Measurements on BP (F-43m) find a volume of 11.68 Å³/atom (diffraction). Within MACE-MPA-0 (machine-learned potential), zinc-blende BP in F-43m is found to have a volume of 11.6 Å3/atom.